{"formula": "trigonal HfZr2S2Se4", "sg": "P3m1, No. 156", "case": "(0001)-plane biaxial strain: +0.75%", "xc": "rVV10", "strain energy [meV/atom]": 1.170, "mean biaxial stress (tension positive) [GPa]": 0.991}
{"formula": "orthorhombic NbMo", "sg": "Cmmm, No. 65", "xc": "r²SCAN-L", "atomic volume [A^3/atom]": 16.8}
{"formula": "Pd2P4S5O7", "sg": "P1", "xc": "DFT-PBEsol", "orientationally averaged electronic relative permittivity ε_r,∞": 5.229, "polarization-averaged long-wavelength refractive index": 2.287}
{"formula": "KGaTe2", "sg": "I4/mcm", "xc": "DFT-HSE06", "atomic volume [A^3/atom]": 32.9}
{"formula": "tetragonal Cu4ZrS4", "sg": "I-42m, No. 121", "case": "(110)-plane biaxial strain: +0.8%", "xc": "DFT-r2SCAN", "lowest optical phonon frequency at Γ (imaginary shown as negative) [cm^-1]": 56.17, "orientationally averaged electronic relative permittivity ε_r,∞": 8.033, "polarization-averaged long-wavelength refractive index": 2.834}
{"formula": "monoclinic Li2SiSe3", "sg": "Cc, No. 9", "xc": "DFT-HSE06", "mean Li-site bond distance (CN = 4) [angstrom]": 2.573}
{"formula": "3R-NbSe2", "sg": "R3m", "xc": "optB88-vdW", "lowest optical phonon frequency at Γ (imaginary shown as negative) [cm^-1]": 123.8}
{"formula": "Mg2Hf2GeO8", "sg": "C2", "xc": "DFT-r2SCAN", "remark": "doubtful", "hole eff. mass (directional harmonic avg.) [m0]": 2.114}
{"formula": "orthorhombic ordered PbSe0.5Te0.5", "sg": "Pmm2, No. 25", "case": "under uniaxial strain of +2.4% in the [010] direction", "xc": "DFT-PBEsol", "remark": "doubtful: the gap is so narrow that the bands may be crossed or inverted", "computed E_g^dir [eV]": 0.133, "experiment": "unstrained PbSe0.5Te0.5 (alloy, Fm-3m): band gap 0.3 eV (300 K, optical gap)"}
{"formula": "monoclinic AgCuBi2S2Te2", "sg": "C2, No. 5", "xc": "DFT-PBEsol", "remark": "without LO-TO splitting", "highest phonon wavenumber at q = 0 (without LO–TO splitting) [cm^-1]": 286}
{"formula": "trigonal Ga2SbN2As", "sg": "P3m1, No. 156", "xc": "DFT (LDA)", "atomic volume [A^3/atom]": 16.7}
{"formula": "RbNaCdS2", "sg": "I-4m2", "xc": "PBEsol on HSE06 bands + SOC", "μ_n (directional avg., T = 300 K) [cm²/Vs]": 80.92, "electron mobility (⊥ c, 300 K) [cm²/Vs]": 84.67, "μ_n (∥ c, T = 300 K) [cm²/Vs]": 73.41}